γ-SnF2 (001), thickness t = 6.1 Å / GGA-PBEsol / average nearest-neighbor distance: 2.130 Å / height difference between the highest and lowest nuclei in the film: 4.305 Å / closest atom–atom distance: 2.060 Å
beta-MoSi2 / PET-MAD-S 1.6 (machine-learned potential) / mean atomic volume: 13.2 Å^3/atom [experiment: MoSi2 (I4/mmm): volume 13.42 Å³/atom (diffraction)]
6H-ZnS (10-10), thickness t = 4.4 Å / HSE06@PBE / calculated bandgap energy: 1.80 eV [experiment: bulk ZnS (6H, P63mc): band gap 3.84 eV]
galena (PbS) in Fm-3m, (110) surface, 10.4 Å film / GGA-PBEsol / average nearest-neighbor distance: 2.835 Å / height difference between the highest and lowest nuclei in the film: 8.148 Å / closest atom–atom distance: 2.800 Å
PtNiGe2 (010) in No. 26, thickness t = 12.1 Å / GGA-PBE / N(E) within ~0.2 eV of EF: 0.529 states/eV per atom
GeSi2N4 in No. 11 / HSE06@PBE / calculated bandgap energy: 5.00 eV
HfSn2GeO8 in No. 35, neutral v_O defect (site 3 of 4), 24-atom cell, chemical potentials of the pure elements / GGA-PBE / formation energy E_f: 3.70 eV
Sb2Se2Te in No. 160, 2D sheet, number of layers: 1 / PBE+D3(BJ) / mh* (harmonic average over directions): 0.244 mₑ